DFT results

As measured, Li3BO3 (P21/c) has a volume of 8.74 Å³/atom (diffraction). With the RPA on the volume (on PBEsol's orbitals), we obtain for Li3BO3 [P-1, triclinic] a RPA equilibrium volume of 9.33 Å3/atom.
With HSE, we obtain for Li5NS [P63/mmc] a calculated minimum direct energy gap of 3.93 eV.